Calculated properties

| Compound | Symmetry | Theory | Atomic volume [Å³/atom] | experiment |
|---|---|---|---|---|
| monoclinic K3BAs2 | C2/c | DFT (r2SCAN) | 31.1 | - |
| hexagonal Au2Al2Sn | P6_3/mmc | DFT (r2SCAN) | 19.9 | - |
| Ba2TeO5 | C2/c | r2SCAN+rVV10 | 15.7 | - |
| orthorhombic LiLa4NiO8 | Cmmm | r2SCAN+U | 13.0 | - |
| cubic BiRhS | P2_13 | HSE06+D3 | 18.5 | - |
| rhombohedral Sn4GeTe4Se | R3m | r2SCAN+rVV10 | 30.0 | - |
| DyMnGe | Pnma | DFT (r2SCAN) | 19.7 | volume 19.43 Å³/atom (diffraction) |
| orthorhombic Ho6HgS4 | Cmcm | r2SCAN+rVV10 | 22.4 | - |